First-principles data

r²SCAN gives SnAlPd2 [P21/c] (-2.4% uniaxial strain along [001]) a density of states N(E) averaged over approximately E_F ± 0.4 eV of 0.258 states/eV per atom and a uniaxial stress (tension positive) of -2.605 GPa. HSE12s gives Ni5In2 [Cccm] a density of states N(E) averaged over approximately E_F ± 0.4 eV of 0.414 states/eV per atom. r²SCAN predicts that InAgSe2 [P4/mmm] has a density of states N(E) averaged over approximately E_F ± 0.4 eV of 0.379 states/eV per atom and a relative energy E_rel (reference: R-3m ordering) of 68.44 meV/atom. HSE gives Co4V3TaGe4 [Pm] a density of states N(E) averaged over approximately E_F ± 0.4 eV of 0.295 states/eV per atom. r²SCAN gives Sn4Cu3Ag9 [Pm] (-3% biaxial strain in the (010) plane) a density of states N(E) averaged over approximately E_F ± 0.4 eV of 0.244 states/eV per atom and a half-trace of the in-plane stress tensor (compression negative) of -4.513 GPa. r²SCAN gives Ga2AlZn3Au6Sr3 [F222] (-0.5% biaxial strain in the (010) plane) a density of states N(E) averaged over approximately E_F ± 0.4 eV of 0.432 states/eV per atom. HSE gives CuGdMg2 [I4/mmm] a density of states N(E) averaged over approximately E_F ± 0.4 eV of 0.428 states/eV per atom, a Voigt–Reuss–Hill shear modulus of 15.14 GPa, a Young's modulus E in the Hill approximation of 40.90 GPa, an ω_max(Γ) of the simulation cell of 242.3 cm⁻¹, a maximum local spin moment of 7.394 μB and a Poisson's ratio from the Hill-averaged bulk and shear moduli of 0.351. r2SCAN-L gives Cu8CoTi7 [Pmm2] a density of states N(E) averaged over approximately E_F ± 0.4 eV of 0.669 states/eV per atom. DFT-LDA predicts that Sb7AlN4P4 [P3m1] (on the lattice of In7AlN4P4) has a density of states N(E) averaged over approximately E_F ± 0.4 eV of 0.341 states/eV per atom. HISS predicts that IrGe4 [P3121] (-1.5% biaxial strain in the (0001) plane) has a density of states N(E) averaged over approximately E_F ± 0.4 eV of 0.153 states/eV per atom, an energy relative to the unstrained structure of 6.980 meV/atom and a half-trace of the in-plane stress tensor (compression negative) of -4.371 GPa. Measurements on Mn6ZrGe6 (P6/mmm) find an ordered moment of 2.15 μB (for Mn, 2 K, neutron powder diffraction). HISS predicts that Mn6ZrGe6 [P6/mmm] (spins parallel) has a density of states N(E) averaged over approximately E_F ± 0.4 eV of 0.323 states/eV per atom and a maximum local spin moment of 2.925 μB. r²SCAN predicts that NiFeCaSi2 [I-4m2] has a density of states N(E) averaged over approximately E_F ± 0.4 eV of 0.486 states/eV per atom. HSE gives IrNi3Au6Al2 [P3m1] a density of states N(E) averaged over approximately E_F ± 0.4 eV of 0.401 states/eV per atom. r²SCAN predicts that Al8Ni2Rh4PtIr [Imm2] (-3% uniaxial strain along [001]) has a density of states N(E) averaged over approximately E_F ± 0.4 eV of 0.417 states/eV per atom, an energy relative to the unstrained structure of 5.261 meV/atom and a uniaxial stress (tension positive) of -0.022 GPa. HSE gives Y3As2Bi [P-3m1] (P3m1 order with 33% unlike pairs) (remark: doubtful: a label or description may not fit the structure that was computed) a density of states N(E) averaged over approximately E_F ± 0.4 eV of 0.122 states/eV per atom. HSE gives MnPb2 [I4/mcm] (on the lattice of MnSn2) a density of states N(E) averaged over approximately E_F ± 0.4 eV of 0.443 states/eV per atom, a degree of spin polarisation around E_F of -32.37 % and a maximum local spin moment of 3.622 μB.